Simulation summary

We ran rSCAN on wurtzite CdS [P63mc] ((10-10)-plane biaxial strain: +2%) and found that its hole effective mass m_h* harmonically averaged over directions is 0.386 m_0. In experiments on unstrained CdS (P63mc), the hole mass is 0.8 m_e (density-of-states). We ran r²SCAN+D3(BJ) on C6H8N8O8 [C2/m] (at p = 6 GPa) and found that its electron band mass is 1.24 m_0. We ran r²SCAN+D3(BJ) on ZrGeSeTe3 [Cmc21] and found that its electron band mass is 0.43 m_0. We ran PBEsol on VCl3 [C2/m] and found that its magnetic moment is 0.50 μB per atom. We ran LDA on BaBiO3 [Pm-3m] and found that its atomic volume is 16.1 Å3/atom. In the lab, BaBiO3 (C2/m) shows a volume of 16.42 Å³/atom (diffraction). We ran TASK on TaWO5 [C2/c] and found that its density of electronic states g(E) within roughly 0.4 eV on either side of the Fermi level is 0.261 states/eV per atom. We ran MACE-MPA-0 (machine-learned potential) on Mn4P2O9 [Pnma] and found that its G_Hill is 30.28 GPa, its isotropic Young's modulus in the Voigt–Reuss–Hill (VRH) scheme is 80.00 GPa, its isotropic Poisson ratio (VRH) is 0.321, its polycrystalline longitudinal sound velocity is 5.730 km/s, its transverse acoustic velocity v_T in polycrystalline form is 2.942 km/s and its Debye temperature from elastic constants is 412.3 K. We ran PBEsol on HfRhGa [P-62m] (remark: doubtful) and found that its density of electronic states g(E) within roughly 0.2 eV on either side of the Fermi level is 0.607 states/eV per atom. When ordered Hf0.25Ti0.75Se2 [C2/m] ((001)-plane biaxial strain: +0.75%) is calculated with GFN1-xTB (tight binding) (remark: doubtful: it relaxed to a cell whose proportions differ from the given one's by over 8%), the density of electronic states g(E) within roughly 0.4 eV on either side of the Fermi level is 1.648 states/eV per atom, the energy difference ΔE with respect to the unstrained lattice is 0.734 meV/atom and the mean biaxial stress (tension positive) is 0.889 GPa. We ran PBEsol on CrNi3Al2 [Cmmm] (120° spin spiral) and found that its mean nearest-neighbor separation is 2.465 angstrom. We ran PET-OMat-S (machine-learned potential) on TiRuFeAl [F-43m] and found that its G_Hill is 87.01 GPa, its isotropic Young's modulus in the Voigt–Reuss–Hill (VRH) scheme is 224.9 GPa, its C11 is 279.7 GPa, its C12 is 131.3 GPa, its C44 is 96.78 GPa and its isotropic Poisson ratio (VRH) is 0.293. When epsilon-W2C (uniaxial [0001] strain of +1.6%, laterally clamped) is calculated with HSE06, the calculated electronic band gap is 0.00 eV. As measured, unstrained W2C (orthorhombic, Pbcn) has a band gap of 0 eV (metallic, no gap). We ran HSE06+BSE on C4H8N10O8 [P-1] ((001)-plane biaxial strain: +3%) and found that its binding energy of the lowest Q = 0 exciton is 2.238 eV and its lowest bright exciton energy is 2.124 eV. We ran r2SCAN on Y3ScGa4 [Im-3m] and found that its crystal density is 5.642 g/cm3, its mean nearest-neighbor separation is 3.045 angstrom, its a is 7.031 angstrom and its mean distance between the gallium site and the 8 closest atoms is 3.045 angstrom. We ran PET-MAD-S 1.6 (machine-learned potential) on CaMg3Ti4N8 [P1] and found that its formation energy is -1.53 eV per atom. We ran GW (G0W0 from HSE06) on ordered LaTa0.5Nb0.5O4 [C2] and found that its calculated minimum direct energy gap is 6.163 eV.